DFT results

rVV10 predicts that monoclinic TiZr<sub>3</sub>SeTe<sub>7</sub> (Pm) has a formation energy per atom of -0.84 eV/atom.
r2SCAN meta-GGA gives monoclinic Ga<sub>2</sub>AlPAs<sub>2</sub> (Cm) a unit cell dimension a of 13.13 Å, a lattice parameter b of 3.960 Å, a c of 5.600 Å, a mass per unit volume of 4.380 g/cm3, a mean distance to the closest neighbouring atom of 2.396 Å and a conventional-cell β of 115.2 °.
HSE06 hybrid DFT gives TiW3 (P4/mmm) a calculated band gap of 0.00 eV.
Experiment gives unstrained NaS (P63/mmc) a highest zone-centre phonon of 450 cm⁻¹ (powder, Raman). DFT (PBEsol) gives β-NaS (biaxial ε<sub>∥</sub> = +3%, (0001) plane) (remark: without LO-TO splitting) an ω<sub>max</sub>(Γ) of 443 cm⁻¹.
As measured, BaTiO3 (R3m) has a volume of 12.83 Å³/atom (diffraction). DFT (PBEsol) gives rhombohedral BaTiO3 (R3m) an atomic volume of 12.7 Å³/atom.
HSE06 hybrid DFT predicts that orthorhombic NbVFe (Imma) (biaxial ε<sub>∥</sub> = -2.4%, (010) plane) has an atomic volume of 13.1 Å³/atom.
As measured, SrSn2As2 (R-3m) has a volume of 27.27 Å³/atom (diffraction). optB88-vdW gives rhombohedral SrSn<sub>2</sub>As<sub>2</sub> (R-3m) an atomic volume of 29.8 Å³/atom.
MACE-MPA-0 (machine-learned potential) predicts that rhombohedral CaGa<sub>2</sub>P<sub>2</sub>O<sub>7</sub> (R32) (fixed CaGa<sub>2</sub>As<sub>2</sub>O<sub>7</sub> cell) (remark: without LO-TO splitting) has an ω<sub>max</sub>(Γ) of 944 cm⁻¹.
WC gives trigonal CsTiO<sub>6</sub>I (P312) a calculated direct gap E<sub>g</sub>,dir of 1.969 eV.
HSE06 hybrid DFT predicts that Sr2TlInBr5Cl (P1) has a calculated direct gap E<sub>g</sub>,dir of 4.419 eV.
rMS-RPBEl predicts that Ag2CuSbSe4 (I-42m) (on the lattice of Ag2CuSbS4) has a near-Fermi-level density of states (DOS, window half-width ≈ 0.2 eV) of 0.128 states/eV per atom.
AM05 gives triclinic Li<sub>2</sub>Sn<sub>2</sub>BrCl<sub>5</sub> (P1) a calculated band gap of 3.24 eV.
HSE12 predicts that hexagonal InGaYP<sub>3</sub> (P6<sub>3</sub>mc) has a calculated band gap of 1.58 eV.
PET-OMAD-S (machine-learned potential) gives tetragonal LaTaO<sub>4</sub> (I4<sub>1</sub>/amd) an average κ<sub>L</sub> at 300 K of 2.379 W/m-K, a κ<sub>ph</sub>(300 K) perpendicular to the c axis of 2.186 W/m-K, a c-axis lattice thermal conductivity at 300 K of 2.767 W/m-K and a direction-averaged lattice contribution to the thermal conductivity at 300 K with every element isotopically pure of 2.380 W/m-K.
HSE06 hybrid DFT gives monoclinic Zr<sub>6</sub>InGa<sub>2</sub>N<sub>3</sub> (C2/m) a calculated band gap of 0.00 eV.
r2SCAN+rVV10 gives monoclinic ZnWS<sub>4</sub> (C2/c) a bulk modulus B<sub>0</sub> of 34 GPa.
LC-ωPBE+SOC predicts that MgGeP2 (I-42d) (+2.25% shear strain between [100] and [001]) (remark: without LO-TO splitting) has an ω<sub>max</sub>(Γ) of 434 cm⁻¹.
TASK gives tetragonal Na<sub>2</sub>HgSiSe<sub>4</sub> (I-42m) an effective mass of electrons of 0.74 m_e.
r2SCAN meta-GGA predicts that rhombohedral Sc<sub>4</sub>GaN<sub>5</sub> (R-3m) (remark: without LO-TO splitting) has an ω<sub>max</sub>(Γ) of 683 cm⁻¹.
r2SCAN meta-GGA gives monoclinic Ba<sub>3</sub>Pb<sub>2</sub>SnS<sub>6</sub> (C2) an effective mass of electrons of 0.49 m_e.
Experiment gives TiPdGe (P-62m) a volume of 15.52 Å³/atom (293 K, diffraction). DFT-LDA predicts that hexagonal TiPdGe (P-62m) has an atomic volume of 15.0 Å³/atom.
HSE06 hybrid DFT gives CoPd7 (Fm-3m) a highest spin magnetic moment among all atomic sites of 2.586 Bohr magnetons, a Poisson's ratio (Voigt–Reuss–Hill average) of 0.337, a polycrystalline longitudinal elastic wave velocity v<sub>l</sub> of 4.709 km s⁻¹, an isotropic aggregate V<sub>S</sub> of 2.333 km s⁻¹ and a Debye temperature from elastic wave velocities of 317.7 K.
MACE-MPA-0 (machine-learned potential) predicts that tetragonal NiSn<sub>4</sub> (I4/mmm) has a wavenumber of the lowest-lying optical phonon at the Brillouin zone centre (negative if imaginary) of 18.53 cm⁻¹.
DFT-LDA gives hexagonal LaHgSi (P6<sub>3</sub>/mmc) an atomic volume of 23.5 Å³/atom.
DFT (PBEsol) predicts that Zn6Se2TeS3 (P1) has a static dielectric constant κ of 10.1.
PET-OMat-S (machine-learned potential) predicts that SiGe7 (R3) has an atomic volume of 21.3 Å³/atom.
DFT (PBEsol) predicts that tetragonal Cd<sub>3</sub>Hg<sub>2</sub>S<sub>5</sub> (I-4m2) has a formation energy per atom of -0.46 eV/atom.
HSE06 hybrid DFT predicts that hexagonal BaPt<sub>2</sub>Cu<sub>3</sub> (P6/mmm) has a near-Fermi-level density of states (DOS, window half-width ≈ 0.2 eV) of 0.237 states/eV per atom.
LAK predicts that PbMg4SeTe4 (I4/mmm) (at 4 GPa) has an atomic volume of 26.0 Å³/atom.
PET-OMAD-S (machine-learned potential) predicts that orthorhombic Pt<sub>5</sub>Pb (Cmmm) (fixed Pt<sub>5</sub>Ga cell) (remark: without LO-TO splitting) has an ω<sub>max</sub>(Γ) of 210 cm⁻¹.
DFT (PBEsol) predicts that tetragonal TaTi<sub>2</sub>InB (P4/mmm) has a single-crystal elastic constant C33 of 358.0 GPa, a single-crystal elastic constant C44 of 63.47 GPa, an orientationally averaged unscreened plasma frequency of 2.850 eV, an intraband plasma energy for polarisation parallel to the basal plane of 2.771 eV, a free-carrier plasma energy in the c direction of 3.003 eV and an orientationally averaged ρλ figure of merit of 15.96 10⁻¹⁶ Ω m².
SevenNet-0 (machine-learned potential) predicts that rhombohedral Ga<sub>2</sub>NP (R3m) (biaxial ε<sub>∥</sub> = +1.5%, (0001) plane) has a wavenumber of the lowest-lying optical phonon at the Brillouin zone centre (negative if imaginary) of 59.71 cm⁻¹.